Calculations on cubic CoFe (Pm-3m, #221) with AM05 yield a V/N of 10.9 Å3/atom. As measured, CoFe (Pm-3m) has a volume of 11.66 Å³/atom (diffraction).
With rSCAN, we obtain for hexagonal AgCo (P-6m2, #187) (remark: doubtful) a magnetic moment per atom of 0.93 μ_B/atom.
With r²SCAN, we obtain for tetragonal Co2NiPt (P4mm, #99) a magnetic moment per atom of 1.21 μ_B/atom.
Calculations on orthorhombic Ge2NiPd (Pmn2_1, #31) (-1.2% strain applied along the [010] axis) with PBEsol (remark: doubtful) yield a strain energy per atom of 0.972 meV per atom.
Calculations on monoclinic AlGaInP3 (Cm, #8) with GLLB-SC yield a calculated bandgap of 2.62 eV.
With rigid-ion Morse (force field), we obtain for cubic CaO3Zr (pressure: 1.5 GPa) a V/N of 13.9 Å3/atom. As measured, CaO3Zr (Pm-3m) at ambient pressure has a volume of 12.99 Å³/atom (diffraction).
Calculations on Au2In3Sn (R-3m) (R-3m order with 50% unlike pairs) with revPBE yield a N(E) within ~0.4 eV of EF of 0.336 states/eV per atom.
With r²SCAN, we obtain for Ca3VO4F (I4/mcm) a magnetic moment per atom of 0.22 μ_B/atom.
With PBEsol, we obtain for rhombohedral CdLi2P2Zn (R3m, #160) ((0001) in-plane biaxial strain of +1%) a V/N of 17.1 Å3/atom.
Calculations on Ni3Ir (Pmm2) with SevenNet-0 (machine-learned potential) yield a G_Hill of 70.43 GPa, a VRH Young's modulus of 192.8 GPa, a ν (Hill average) of 0.369, a polycrystalline longitudinal sound velocity of 5.134 km/s, a transverse acoustic velocity vT in polycrystalline form of 2.341 km/s and a ΘD (elastic) of 344.1 K.
Calculations on orthorhombic InSbSeTe (Ima2, #46) with r²SCAN yield a theoretical density of 5.785 g/cm^3, a nearest-neighbor distance averaged over all atoms of 2.886 angstrom, an a-axis length of 7.597 angstrom, a lattice parameter b of 7.675 angstrom, a lattice constant c of 8.727 angstrom and a mean distance d_avg of the 4 nearest atoms from the Sb site of 2.936 angstrom.
Calculations on Pb2O3 (P21/c) (+3.6% uniaxial strain along [100]) with PBEsol yield a conduction-band effective mass of 1.36 mₑ.
With MACE-MPA-0 (machine-learned potential), we obtain for Sr2SeSO6 (Pm) an E_f of -2.19 eV per atom.
Calculations on a two-dimensional structure of S2Ta with r²SCAN yield a vacuum work function of 6.07 eV.
Calculations on tetragonal O9PbSr2Ti3 (P4/mmm, #123) ((001) in-plane biaxial strain of -0.5%) with PBE yield a strain energy per atom of 0.752 meV per atom and a half-trace of the in-plane stress tensor (compression negative) of -1.710 GPa.
With r²SCAN, we obtain for cubic AlP (-0.8% strain applied along the [110] axis) an εs of 9.5. Experiment gives unstrained AlP (F-43m) a static permittivity of 9.8 (300 K).
With MACE-MPA-0 (machine-learned potential), we obtain for trigonal AlBN6Sc4 (P3m1, #156) an E_f of -1.30 eV per atom.
Calculations on alpha-SnO (P4/nmm) with LDA yield a V/N of 16.7 Å3/atom. Experimentally, SnO (P4/nmm) has a volume of 17.46 Å³/atom (diffraction).
With MACE-MPA-0 (machine-learned potential), we obtain for tetragonal C2CrHf3N2 (P4mm, #99) a K0 of 242 GPa.
Calculations on hexagonal HgMn4Pb (P-6m2, #187) (+2.4% biaxial strain in (10-10), no Poisson relaxation) with LDA yield a magnetic moment per atom of 0.04 μ_B/atom.
With PW91, we obtain for tetragonal Fe3Mn (P4/mmm, #123) a N(E) within ~0.2 eV of EF of 0.996 states/eV per atom, a Fermi velocity averaged over the Fermi surface of 2.541 10⁵ m/s, a spin polarization around the Fermi energy of 39.82 % and a highest spin moment of any atom of 2.272 μB.
With PBEsol, we obtain for Al2GaN3 (P3m1) a theoretical density of 4.258 g/cm^3, a nearest-neighbor distance averaged over all atoms of 1.904 angstrom, an a-axis length of 3.136 angstrom, a lattice constant c of 15.18 angstrom and a mean distance d_avg of the 4 nearest atoms from the Al site of 1.901 angstrom.
Calculations on tetragonal Mg2O6TiZr (P4/mmm, #123) with PW91 (remark: doubtful) yield a hole eff. mass (directional harmonic avg.) of 1.624 mₑ.
With EAM (force field), we obtain for WMo2 (Fmmm) (+1.5% biaxial strain in the (001) plane, other dimensions held) a lowest optical phonon frequency at Γ (imaginary shown as negative) of 123.6 cm^-1.
With PBE+D3(BJ), we obtain for monoclinic AuCl4In (C2/m, #12) a conduction-band effective mass of 0.45 mₑ.
Calculations on hexagonal AlC4CrTi6 (P-6m2, #187) with PET-OMat-S (machine-learned potential) yield an E_f of -0.65 eV per atom.
With PET-MAD-S 1.6 (machine-learned potential), we obtain for Hg2SSe (P3m1) a lowest optical phonon frequency at Γ (imaginary shown as negative) of 21.21 cm^-1.
With PET-OMAD-S (machine-learned potential), we obtain for orthorhombic Pb2S6ScTa (Pmma, #51) a maximum zone-centre phonon frequency ω_max of the modelled cell of 415.1 cm^-1 and a ΔE relative to the C2/m configuration of 11.07 meV per atom.
Calculations on TaAlCo4 (F-43m) with PBE yield a theoretical density of 10.11 g/cm^3, a nearest-neighbor distance averaged over all atoms of 2.466 angstrom, an a-axis length of 6.629 angstrom and a mean distance d_avg of the 16 nearest atoms from the Al site of 2.777 angstrom.
Calculations on Si3GeSn2 (Imm2) with WC yield a N(E) within ~0.2 eV of EF of 0.079 states/eV per atom.
Calculations on orthorhombic LiNa3S4Zn2 (Imm2, #44) (+0.8% strain applied along the [100] axis) with r²SCAN yield an a-axis length of 3.926 angstrom, a lattice parameter b of 8.505 angstrom, a lattice constant c of 11.84 angstrom, a theoretical density of 2.815 g/cm^3, a nearest-neighbor distance averaged over all atoms of 2.477 angstrom and a minimum first-shell coordination distance d_min of Li of 2.312 angstrom.
With r²SCAN, we obtain for monoclinic GeMg2O6Sn (Cc, #9) a conduction-band effective mass of 0.39 mₑ.